DFT results

Q: What does SevenNet-l3i5 (machine-learned potential) give for neutral nitrogen in an interstitial position (Nᵢ) in TaWCr₂ in #123 (32-atom supercell, referenced to the pure elements)?
A: The E_f is -1.64 eV.

Q: What does SOGGA give for a neutral aluminum antisite on the ytterbium site (Al_Yb) in YbGa₂Al₂ in #139 (supercell size: 25 atoms)?
A: The average DOS within approximately ±0.4 eV of the Fermi level is 0.321 states/eV per atom.

Task: estimate the SevenNet-l3i5 (machine-learned potential) result for SrCaAuO₂Cl in #10.
Answer: S-wave velocity of the polycrystalline material 1.864 km s⁻¹ and elastic Debye temperature θ_D 226.1 K

Task: estimate the PBEsol+D3(BJ) result for La2GeI2 in R-3m.
Answer: mean atomic volume 34.2 Å³/atom
As measured, it has a volume of 37.51 Å³/atom (diffraction).

Q: What does r²SCAN give for a neutral Ti vacancy (next to 1 Al, 12 Mn and 3 Ti) in Ti3Mn8Al in P3m1 (36-atom cell, from the pure elements) (remark: doubtful: a missing or small moment may come from starting with too little spin, or none)?
A: The E_f is 4.33 eV.

Q: What does GGA-PBEsol give for the (1 0 0) face of Mg₂AgGaS₄ in #121 (d_slab = 8.5 Å)?
A: The ionisation energy is 6.26 eV.

Q: What does HSE12s give for Zr₆MnIn₂ in #189?
A: The average DOS within approximately ±0.4 eV of the Fermi level is 0.924 states/eV per atom.

Task: estimate the r²SCAN result for CrFeNi₆ in #123.
Answer: average DOS within approximately ±0.4 eV of the Fermi level 0.856 states/eV per atom, degree of spin polarisation around E_F 13.83 % and max. atomic spin moment m_s 3.205 Bohr magnetons